First-principles data

With r²SCAN, we obtain for SnGe3O8 in P3221 a mean atomic volume of 14.4 Å^3/atom.

Measurements on MnSnO3 (R-3) find a volume of 12.02 Å³/atom (diffraction). With r²SCAN+U, we obtain for ilmenite-type manganese metastannate in #148 a mean atomic volume of 12.1 Å^3/atom.

With r²SCAN, we obtain for DyWB$_4$ in #55 a mean atomic volume of 10.6 Å^3/atom.

With r²SCAN, we obtain for CrNi$_{12}$Si$_3$ in #123 a mean atomic volume of 10.5 Å^3/atom.

Calculations on Rb2Li2SiO4 in P-1 with r²SCAN yield a mean atomic volume of 14.2 Å^3/atom.

Calculations on SbAs$_3$Te$_6$ in #8 with r²SCAN+rVV10 yield a mean atomic volume of 30.5 Å^3/atom.

Calculations on Sr3Nb4O12 in Im-3 with r²SCAN yield a mean atomic volume of 13.4 Å^3/atom.

Calculations on BaCaCl$_4$ in #88 with r²SCAN+rVV10 yield a mean atomic volume of 29.0 Å^3/atom.

Calculations on Cd3Te2S in P3m1 with r²SCAN+rVV10 yield a mean atomic volume of 31.2 Å^3/atom.

Experimentally, BaGe(PO4)2 (C2/m) has a volume of 12.95 Å³/atom (293 K, diffraction). With r²SCAN+U, we obtain for yavapaiite-type BaGe(PO$_4$)$_2$ a mean atomic volume of 13.0 Å^3/atom.

Calculations on Ba$_3$Sr$_4$O$_7$ in #166 with HSE06 yield a mean atomic volume of 18.8 Å^3/atom.

With r²SCAN, we obtain for HfNiAu in #107 a mean atomic volume of 16.1 Å^3/atom.

With r²SCAN, we obtain for Li$_2$IrIn$_8$ in #123 a mean atomic volume of 22.5 Å^3/atom.

With r²SCAN+U, we obtain for Bi$_5$Fe$_2$O$_{12}$ in #12 a mean atomic volume of 13.6 Å^3/atom.

With r²SCAN, we obtain for SrYPd in #14 a mean atomic volume of 30.3 Å^3/atom.

Calculations on HfTaPt$_6$ in #194 with PBEsol yield a mean atomic volume of 15.6 Å^3/atom.